Compound, Symmetry, Theory, Average volume per atom [Å³ per atom], observed
Cs2PtCl6, Fm-3m, SCAN, 29.8, volume 29.35 Å³/atom (diffraction)